NbTaTi6 (P21/m), 2 + 2 superlattice
functional: PBEsol
volume: 17 Å³/atom

CuRuPdHf (P4/mmm), 2 + 2 superlattice
functional: TM
volume: 15 Å³/atom

Hg2SnGeP4 (I-4)
functional: MACE-MPA-0 (machine-learned potential)
volume: 24 Å³/atom

V2BiInO8 (I-4), 1 + 1 superlattice
functional: PBEsol
volume: 12 Å³/atom

TaAsP (Cm)
functional: PBEsol
volume: 17 Å³/atom

Ag2AuNi (R3m)
functional: r²SCAN
volume: 16 Å³/atom

CaCdO2 (P4/mmm), 3 + 3 superlattice
functional: PBEsol
volume: 13 Å³/atom

SnPb2MgS4 (C2/m)
functional: r²SCAN
volume: 24 Å³/atom

W4B3C3 (C2/m), 2 + 2 superlattice
functional: HSE06
volume: 10 Å³/atom

TlLiBr4 (C2/m)
functional: vdW-DF3-opt1
volume: 28 Å³/atom

NiPd2Ta (I4/mmm)
functional: PBEsol
volume: 14 Å³/atom

NiAs-type aluminium arsenide
functional: HSE06
volume: 18 Å³/atom
lab value: AlAs (F-43m): volume 22.67 Å³/atom (diffraction)

InScTe2 (R3m)
functional: PET-OMat-S (machine-learned potential)
volume: 31 Å³/atom

PdPtZr3Hf3 (R3), 1 + 1 superlattice
functional: r²SCAN
volume: 20 Å³/atom

PtZrSi2 (Cmcm)
functional: HSEsol
volume: 16 Å³/atom

L11 CuPt (R-3m)
functional: EAM (force field)
volume: 13 Å³/atom

Rh6IrPt (P4/nmm), 2 + 2 superlattice
functional: PBEsol
volume: 14 Å³/atom

GaPt2Zr (P63/mmc)
functional: PET-OMat-S (machine-learned potential)
volume: 18 Å³/atom

YBiO3 (P3m1), 1 + 1 superlattice
functional: BLYP
volume: 16 Å³/atom

CuLiBaO2 (P-4m2), 2 + 2 superlattice
functional: r²SCAN
volume: 16 Å³/atom

Ga3Al3Rh4Ir2 (Pmmm), 1 + 1 superlattice
functional: HSE12s
volume: 13 Å³/atom

GaInSe3 (R3m)
functional: r²SCAN+D3(BJ)
volume: 25 Å³/atom

CuCoMo2 (Pmm2)
functional: PET-OMat-S (machine-learned potential)
volume: 13 Å³/atom

CsRbH2Te2 (Pm), 1 + 1 superlattice
functional: r²SCAN
volume: 38 Å³/atom